Calculations on Pb$_3$Si$_5$ (space group R3m) with DFT (PBE) yield a near-Fermi-level density of states (DOS, window half-width ≈ 0.2 eV) of 0.102 states/eV per atom.
With PBE+U, we obtain for LiCdFeF$_6$ (space group P-31c) a lattice parameter along the a axis of 5.204 angstrom and a length of lattice vector c of 9.731 angstrom. Experimentally, it has a = 5.118, c = 9.543 Å (LiCaAlF6 type).
With rev-vdW-DF2, we obtain for senarmontite (Sb$_2$O$_3$) (under biaxial strain of +0.5% in the (001) plane) a strain energy per atom of 0.029 meV/atom and a mean in-plane stress σ$_∥$ (positive = tensile) of 0.249 GPa.
Calculations on ordered HgBr$_{0.5}$I$_{0.5}$ (space group I4mm) with DFT (PBEsol) yield a lattice parameter along the a axis of 4.744 angstrom, a length of lattice vector c of 11.43 angstrom, a density of 7.853 g cm⁻³, an average nearest-neighbor distance ⟨d$_{NN}$⟩ of 2.637 angstrom, a min. Br–1NN distance of 2.601 angstrom and a longest Br–neighbour distance in the first coordination sphere of 2.601 angstrom.
Calculations on Au$_2$Bi$_2$PNCl$_2$ (space group R3m) (at 4.5 GPa) with rVV10 yield a lattice parameter along the a axis of 3.882 angstrom, a length of lattice vector c of 41.94 angstrom, a density of 8.444 g cm⁻³, an average nearest-neighbor distance ⟨d$_{NN}$⟩ of 2.494 angstrom, a min. Au–1NN distance of 2.245 angstrom and a longest Au–neighbour distance in the first coordination sphere of 2.443 angstrom.
Calculations on ordered Cd$_{0.5}$Zn$_{0.5}$TiO$_3$ (space group R3) (under biaxial strain of +0.5% in the (0001) plane) with MACE-MPA-0 (machine-learned potential) yield a strain energy per atom of 0.627 meV/atom and a mean in-plane stress σ$_∥$ (positive = tensile) of 1.750 GPa.
With RPBE, we obtain for BaSrZrNbO6 (space group F-43m) (+0.8% biaxial strain in the (110) plane) a near-Fermi-level density of states (DOS, window half-width ≈ 0.2 eV) of 0.209 states/eV per atom.
With GW (G0W0@PBE), we obtain for ScGaAl$_2$O$_6$ (space group R3) a theoretical band gap of 6.23 eV.
Calculations on CsMnP (space group P4/nmm) (spin polarisation off) with DFT-LDA yield a near-Fermi-level density of states (DOS, window half-width ≈ 0.4 eV) of 1.295 states/eV per atom.
With LDA (VWN), we obtain for AuGa$_2$ (space group I4/mcm) a theoretical band gap of 0.00 eV. In experiments on AuGa2 (CaF2 type, Fm-3m), the band gap is 0 eV (a metal, no gap).
With DFT (PBEsol), we obtain for TiO2 (space group Pnma) (-3% biaxial strain in the (001) plane) a lattice parameter along the a axis of 5.751 angstrom, a lattice constant b of 3.616 angstrom, a length of lattice vector c of 9.320 angstrom, a density of 2.737 g cm⁻³, an average nearest-neighbor distance ⟨d$_{NN}$⟩ of 1.812 angstrom and a min. Ti–1NN distance of 1.760 angstrom. When unstrained TiO2 (rutile, P42/mnm) is measured, the density is 4.25 g/cm³.
Calculations on ordered ZnS$_{0.5}$Se$_{0.5}$ (space group P-4m2) (P-4m2 ordering, 67% unlike pairs) with MACE-MPA-0+D3(BJ) (machine-learned potential) yield an energy relative to the P-4m2 ordering with 33% unlike pairs of 0.837 meV/atom.
With DFT (PBEsol), we obtain for rock-salt CaS (space group Fm-3m) (at 1.5 GPa) a theoretical band gap of 2.10 eV. As measured, CaS (Fm-3m) at ambient pressure has a band gap of 4.5 eV.
With optB86b-vdW, we obtain for ordered MoSSe$_{0.5}$Te$_{0.5}$ (space group P3m1) a near-Fermi-level density of states (DOS, window half-width ≈ 0.4 eV) of 0.080 states/eV per atom.
Calculations on RuCo$_4$Si$_{10}$ (space group C2/m) with PET-OMat-S (machine-learned potential) (remark: without LO-TO splitting) yield an ω$_{max}$(Γ) of 416 cm-1.
Calculations on ordered Ga$_{0.5}$Al$_{0.5}$As (space group Cm) ([100] axis strained by +1.6%, remaining dimensions unchanged) with HSE06@PBE yield a theoretical band gap of 1.72 eV.
With PET-MAD-S 1.6 (machine-learned potential), we obtain for Ga$_3$AlN$_3$P (space group P3m1) a formation energy per atom of -0.54 eV atom⁻¹.
Calculations on ordered K$_{0.5}$Rb$_{0.5}$YCdAs$_2$ (space group Cm) with DFT (PBE) yield a CBM effective mass of 0.34 m₀.
With MACE-MPA-0 (machine-learned potential), we obtain for NaCl-type AgCl ((110) in-plane biaxial strain of +3%, no out-of-plane cell relaxation) a strain energy per atom of 10.28 meV/atom and a mean in-plane stress σ$_∥$ (positive = tensile) of 2.299 GPa.
Calculations on W2Mo (space group I4/mmm) with DFT (PBEsol) yield a (ρλ)_ab of 7.481 10⁻¹⁶ Ω m² and a c-axis resistivity–mean free path product of 7.328 10⁻¹⁶ Ω m².
With SevenNet-l3i5 (machine-learned potential), we obtain for TiCuPtAl (space group P4mm) a bulk modulus K of 133 GPa.
With LDA+U, we obtain for Mg2CdZnO4 (space group P3m1) (P3m1 order with 20% unlike pairs) (remark: doubtful: it includes the strain energy of another functional's geometry) an energy relative to the P3m1 ordering with 40% unlike pairs of 4.180 meV/atom.
With PET-OMAD-S (machine-learned potential), we obtain for ZrN (space group P-6m2) a G$_{VRH}$ of 112.1 GPa, a Young's modulus (Voigt–Reuss–Hill average) of 287.9 GPa, a stiffness matrix element C11 of 378.1 GPa, a stiffness matrix element C12 of 130.5 GPa, a stiffness matrix element C13 of 116.8 GPa and a stiffness matrix element C33 of 540.1 GPa. Experiment gives ZrN (cubic rocksalt, Fm-3m) a shear modulus of 157 GPa. Experiment gives ZrN (fcc, Fm-3m) a Young's modulus of 510 GPa.
With DFT (PBEsol), we obtain for PdCoNi$_6$ (space group R-3m) (at 5 GPa) an average volume per atom of 10.8 Å³ per atom.
Calculations on PbB$_2$GeO$_6$ (space group R-3) with DFT (PBE) yield a density of 5.772 g cm⁻³, an average nearest-neighbor distance ⟨d$_{NN}$⟩ of 1.561 angstrom, a lattice parameter along the a axis of 4.850 angstrom, a length of lattice vector c of 16.84 angstrom and an average Ge-site bond length (6 nearest neighbors) of 1.919 angstrom.
With r2SCAN meta-GGA, we obtain for Th$_2$N$_2$S (space group I4/mmm) a formation energy per atom of -2.16 eV atom⁻¹.
With DFT (PBEsol), we obtain for NbTiN$_2$ (space group C2) a formation energy per atom of -1.56 eV atom⁻¹.
Calculations on Na4FeO3 (space group Cc) (-1% uniaxial strain along [001]) with r2SCAN meta-GGA yield a lattice parameter along the a axis of 10.84 angstrom, a lattice constant b of 5.771 angstrom, a length of lattice vector c of 8.109 angstrom, a density of 2.801 g cm⁻³, an average nearest-neighbor distance ⟨d$_{NN}$⟩ of 2.071 angstrom and a min. Fe–1NN distance of 1.859 angstrom. Experiment gives Na4FeO3 (Cc) a = 10.967, b = 5.82, c = 8.224 Å (diffraction, on the paper's own axes). Experiment gives unstrained Na4FeO3 (Cc) a density of 2.75 g/cm³ (single crystal).
Calculations on ZnS (space group R3m) with vdW-DF-cx yield an average volume per atom of 19.4 Å³ per atom. Experiment gives ZnS (P63mc) a volume of 19.81 Å³/atom (diffraction).
Calculations on Al$_2$NP (space group R3m) (under biaxial strain of +2% in the (11-20) plane) with DFT-LDA yield an average volume per atom of 15.0 Å³ per atom.
With DFT (PBEsol), we obtain for Al4P3As (space group I-42m) a hole effective mass m$_h$* harmonically averaged over directions of 0.318 m₀, a G$_{VRH}$ of 44.08 GPa, a Young's modulus (Voigt–Reuss–Hill average) of 112.4 GPa, a stiffness matrix element C11 of 122.8 GPa and a stiffness matrix element C12 of 63.29 GPa.
Calculations on Ta$_2$O$_5$ (space group Cmmm) (uniaxial [010] strain of +1%) with CHGNet 0.3.0 (machine-learned potential) yield a strain energy per atom of 0.827 meV/atom and a uniaxial stress σ (positive in tension) of 2.076 GPa.